DFT results

* NiCuAl (space group Imma): EAM (force field) volume 13.8 Å³/atom
* TiFeCoSi (space group P4_222): PBEsol volume 11.4 Å³/atom
* Hf2CS MAX phase (space group P6_3/mmc): OFR2 volume 14.6 Å³/atom
* ordered Ti4Mo0.5W0.5Rh3 (space group I4/mmm): MACE-MPA-0 (machine-learned potential) volume 15.2 Å³/atom
* Zr2PtNiSi4 (space group Pm), +3% biaxial strain parallel to (100): PET-OMat-S (machine-learned potential) volume 16.5 Å³/atom
* NaAu3HfTe4 (space group P-43m): PET-MAD-S 1.6+D3(BJ) (machine-learned potential) volume 30.1 Å³/atom
* ordered Hf0.25Ti0.75Se2 (space group C2/m), under 0.5 GPa pressure: GFN1-xTB (tight binding) (remark: doubtful: it relaxed to a cell whose proportions differ from the given one's by over 8%) volume 20.3 Å³/atom
* scrutinyite (PbO2), under 4 GPa pressure: PBEsol volume 13.2 Å³/atom [observed: PbO2 (Pbcn) at ambient pressure: volume 13.49 Å³/atom (diffraction)]
* Ir3Co4 (space group Immm): SevenNet-0 (machine-learned potential) volume 12.4 Å³/atom
* RbNaRhF6 (space group P312): SevenNet-0 (machine-learned potential) volume 19.0 Å³/atom
* CaCoAuSi2 (space group I-4m2): HSE06 volume 17.5 Å³/atom
* BaCuBiS3 (space group P21/m): MACE-MPA-0 (machine-learned potential) volume 26.0 Å³/atom
* Sn (space group Cmcm), -1.5% biaxial strain in the (001) plane: PBEsol volume 37.0 Å³/atom [observed: unstrained Sn (I41/amd): volume 27.06 Å³/atom (298 K, diffraction)]
* Mg2AgF5 (space group Cmcm), -1% biaxial strain parallel to (001): r2SCAN+D4 volume 12.1 Å³/atom
* K2CaPbI6 (space group Fm-3m): PET-OMAD-S (machine-learned potential) volume 46.7 Å³/atom
* NbMnIn (space group P6_3/mmc): r²SCAN volume 17.8 Å³/atom